Computed values

EAM (force field) predicts that MgFePd6 [P4/mmm] ((001)-plane biaxial strain: +2%) has a volume of 15.2 Å³/atom.
DFT (PBEsol) gives Cs2PdSe2 [Immm] a volume of 31.2 Å³/atom.
SCAN gives Li2CaNb2O7 [I4/mmm] a volume of 11.8 Å³/atom.
HSE12s gives Sc8ZrN6 [R-3] (at a pressure of 4.5 GPa) a volume of 13.6 Å³/atom.
DFT-LDA gives TaWCo3Cu [R3m] a volume of 11.8 Å³/atom.
Measurements on SrVO3 (Pm-3m) find a volume of 11.35 Å³/atom (diffraction). DFT (PBEsol) gives cubic SrVO3 [Pm-3m] (remark: doubtful) a volume of 11.1 Å³/atom.
r2SCAN meta-GGA predicts that molybdenum diphosphide (MoP2) [Cmc21] ((001)-plane biaxial strain: +1.6%) has a volume of 15.1 Å³/atom.
EAM (force field) predicts that AuAg [Pm-3m] has a volume of 17.2 Å³/atom.
r2SCAN meta-GGA predicts that PtPd2Mg [P4/mmm] has a volume of 15.2 Å³/atom.
r2SCAN meta-GGA gives Ba3Bi2P4 [C2/c] a volume of 32.9 Å³/atom.
r2SCAN meta-GGA predicts that HfVSb [I4/mmm] (+0.5% biaxial strain in the (110) plane) has a volume of 19.3 Å³/atom.
rev-vdW-DF2 gives ordered Hf0.8Ti0.2SeTe [P3m1] a volume of 26.7 Å³/atom.
DFT-LDA predicts that Sr2ScNbO6 [Fm-3m] has a volume of 12.7 Å³/atom.
rev-vdW-DF2 gives C3BrN [P21/m] (at a pressure of 8 GPa) a volume of 13.5 Å³/atom.
HSE06 hybrid DFT predicts that Al4BP5 [R3m] has a volume of 18.8 Å³/atom.
Measurements on S (Fddd) find a volume of 25.78 Å³/atom (diffraction). sX-LDA gives sulfur (S) [I4/mmm] a volume of 21.0 Å³/atom.
MACE-MPA-0 (machine-learned potential) gives V2Pt3 [Immm] ((100)-plane biaxial strain: -3%) a volume of 14.1 Å³/atom.
r2SCAN meta-GGA gives TiW3C2N2 [P3m1] a volume of 10.2 Å³/atom.
r2SCAN meta-GGA gives Ti2SiCrC4 [P3m1] a volume of 11.9 Å³/atom.
DFT-LDA predicts that LiHfRhGe [F-43m] has a volume of 14.3 Å³/atom.
MACE-MPA-0 (machine-learned potential) gives Y5Nb2O12 [C2/m] ((001)-plane biaxial strain: -2%) a volume of 13.4 Å³/atom.
DFT (PBEsol) predicts that Fe5Zn [Cmmm] has a volume of 11.3 Å³/atom.
r2SCAN meta-GGA predicts that Mo3Au [Pm-3n] has a volume of 15.9 Å³/atom.
r2SCAN meta-GGA gives LaY2Co4Ga2 [C2/m] (uniaxial [001] strain of +2.25%) a volume of 18.9 Å³/atom.